Computed values

Q: What does r2SCAN+rVV10 give for palladium(100) (Fm-3m) deposited on indium vanadate (011) (Cmcm) (remark: this method failed a lab check: work of separation)?
A: The work of separation is 1.31 J/m².

Measurements on Y5Ge3 (P63/mcm) find a formation enthalpy of -719 kJ/mol, or -0.931 eV per atom (give or take 0.052, at 298 K).
Task: estimate the r2SCAN result for Y5Ge3 (P63/mcm).
Answer: formation energy -0.93 eV/atom

Task: estimate the r2SCAN+rVV10 result for ruthenium ditelluride (100) (Pa-3) deposited on tin dioxide (110) (P4_2/mnm).
Answer: work of separation 1.19 J/m², shortest distance across 2.49 Å and interface dipole -1.78 eV

Task: estimate the r2SCAN+rVV10 result for magnesium iodide (0001) (P-3m1) deposited on indium disilicate (010) (C2/m).
Answer: work of separation 0.352 J/m², shortest distance across 3.09 Å and interface dipole -0.811 eV

Task: estimate the HSE06 with spin–orbit coupling result for the interface of Si1−xGex (x = 0.90625) with Zn0.75Mg0.25S0.5Se0.3125Te0.1875, strained to GaAs (110) (remark: this method failed a lab check: barrier for electrons).
Answer: electron barrier from the first layer into the second 0.130 eV

Q: What does a dielectric-dependent hybrid with spin–orbit coupling give for the interface of KTaxSb1−xO3 (x = 0.75) with strontium stannate, strained to PrScO3 (001)?
A: The hole barrier from the first layer into the second is 0.282 eV, the calculated first layer's gap is 4.00 eV and the calculated second layer's gap is 4.33 eV.

Task: estimate the r2SCAN+rVV10 result for F-43m SiGe(110) on F-43m GaAs(110).
Answer: work of separation 2.30 J/m², shortest distance across 2.39 Å and interface dipole 0.239 eV

Task: estimate the r2SCAN result for La8Ge5I (I-4).
Answer: density 6.35 g/cm³, energy above competing phases 44 meV/atom, cohesive energy 4.70 eV/atom and states at Fermi level 1.05 per eV per atom

Task: estimate the r2SCAN+rVV10 result for molybdenum dioxide (100) (P4_2/mnm) deposited on ditantalum nitride (10-10) (P-31m).
Answer: work of separation 3.45 J/m², shortest distance across 2.00 Å and contact potential 2.07 eV

Task: estimate the r2SCAN+rVV10 result for Fm-3m Pd(100) on I-42m Cu2CdSiTe4(001).
Answer: shortest distance across 2.53 Å and interface dipole 0.330 eV

Task: estimate the HSE06 with spin–orbit coupling result for the interface of aluminum nitride with AlxGa1−xN (x = 0.8125), strained to AlN (0001).
Answer: electron barrier from the first layer into the second -0.369 eV, calculated first layer's gap 5.64 eV and calculated second layer's gap 5.18 eV

Task: estimate the r2SCAN+rVV10 result for Pmmn Cu3Al(001) on Fm-3m Ac(100).
Answer: work of separation 2.34 J/m², shortest distance across 3.05 Å and contact potential 2.24 eV

Q: What does r2SCAN give for the MoTi–a-HfO2 interface (remark: a learned potential made the glass; this method failed a lab check: effective work function on HfO₂)?
A: The effective work function is 3.69 eV.

Q: What does r2SCAN+rVV10 give for lanthanum bismuthide (100) (Fm-3m) deposited on hafnium silicate (110) (I4_1/amd)?
A: The shortest distance across is 2.55 Å and the interface dipole is -0.0683 eV.

Task: estimate the r2SCAN+rVV10 result for rubidium hexachloroplumbate (111) (Fm-3m) deposited on zirconia(101) (P4_2/nmc).
Answer: work of separation 0.450 J/m², shortest distance across 2.82 Å and interface dipole -1.16 eV

Task: estimate the r2SCAN+rVV10 result for gold(111) (Fm-3m) deposited on SrN2O6(111) (Pa-3) (remark: this method failed a lab check: work of separation).
Answer: work of separation 0.290 J/m²

Q: What does HSE06 give for ZrSi2O6 (C2/c)?
A: The calculated band gap is 6.79 eV.

Task: estimate the r2SCAN+rVV10 result for dimolybdenum carbide (010) (Pbcn) deposited on boron nitride (110) (F-43m).
Answer: shortest distance across 1.74 Å and interface dipole -1.04 eV

Q: What does r2SCAN give for the molybdenum–a-SiO2 interface (remark: a learned potential made the glass)?
A: The effective work function is 3.99 eV, the work function of the parted electrode is 4.00 eV and the unrelaxed work of separation is 1.75 J/m².

Q: What does r2SCAN+rVV10 give for erbium(10-10) (P6_3/mmc) deposited on Bi4Te3(01-15) (R-3m)?
A: The shortest distance across is 2.88 Å and the interface dipole is -0.883 eV.

Q: What does r2SCAN+rVV10 give for F-43m CdSe(110) on Cmme Pb2OClF(001)?
A: The work of separation is 0.447 J/m², the shortest distance across is 2.30 Å and the interface dipole is 0.514 eV.

Q: What does r2SCAN+rVV10 give for Co2MnAl(100) (Fm-3m) deposited on Ca2PI(10-14) (R-3m) (remark: this method failed a lab check: work of separation)?
A: The work of separation is 1.30 J/m².

Task: estimate the r2SCAN with hybrid band edges result for amorphous Al0.8Dy0.2O1.5 on GaN (remark: a learned potential made the glass; this method failed a lab check: barrier for electrons; 4f levels left out).
Answer: electron barrier 2.33 eV

Q: What does r2SCAN+rVV10 with HSE06 band edges give for yttrium oxybromide/platinum ditelluride bilayer (remark: this method failed a lab check: barrier for holes)?
A: The hole barrier from the lower sheet into the upper is 3.52 eV.